{"formula": "CuGa7Si8O28", "sg": "P1", "case": "no spin", "xc": "r²SCAN", "enthalpy of formation [eV/atom]": -2.45}
{"formula": "Al₁₅O₃₂VZn₈", "sg": "R-3m, no. 166", "xc": "r²SCANh", "enthalpy of formation [eV/atom]": -2.90}
{"formula": "ReS₅SeTa₂", "sg": "Cm, no. 8", "xc": "r²SCAN", "enthalpy of formation [eV/atom]": -1.03}
{"formula": "Sc2Ni21B6", "sg": "Fm-3m", "xc": "r²SCAN", "enthalpy of formation [eV/atom]": -0.36}
{"formula": "O₈PbSr₂V₂", "sg": "R3m, no. 160", "xc": "r²SCAN+U", "enthalpy of formation [eV/atom]": -2.70}
{"formula": "Y2AuGe", "sg": "Amm2", "xc": "r²SCAN", "enthalpy of formation [eV/atom]": -0.99}
{"formula": "Pt₅Si₁₂Sr", "sg": "C2/m, no. 12", "xc": "r²SCAN", "enthalpy of formation [eV/atom]": -0.50}
{"formula": "Ba₂₄O₄₀Sn₇Zr", "sg": "I-4m2, no. 119", "xc": "HSE06", "enthalpy of formation [eV/atom]": -2.41}
{"formula": "MoTa₂Te₆", "sg": "C2/m, no. 12", "xc": "r²SCAN+D4", "enthalpy of formation [eV/atom]": -0.38}
{"formula": "Ta4Pd3Te16", "sg": "C2/m", "xc": "r²SCAN+rVV10", "enthalpy of formation [eV/atom]": -0.38}
{"formula": "Sc4P3Te", "sg": "P63/mmc", "xc": "r²SCAN", "enthalpy of formation [eV/atom]": -1.67}
{"formula": "Mg₂Zn₁₁", "sg": "Pm-3, no. 200", "xc": "r²SCAN", "enthalpy of formation [eV/atom]": -0.08, "measured": "formation enthalpy -116.5 kJ/mol, or -0.09286 eV/atom (298 K, acid solution calorimetry)"}
{"formula": "AgAs₃Ge₂", "sg": "Cc, no. 9", "xc": "r²SCAN+rVV10", "enthalpy of formation [eV/atom]": 0.04}
{"formula": "AuGa₁₅Se₄₀", "sg": "P1, no. 1", "xc": "r²SCAN+rVV10", "enthalpy of formation [eV/atom]": -0.43}
{"formula": "tapiolite iron(II) tantalate", "xc": "r²SCAN", "enthalpy of formation [eV/atom]": -2.74}
{"formula": "12R-F₆FeLiRb₂", "xc": "r²SCAN+U", "enthalpy of formation [eV/atom]": -2.98}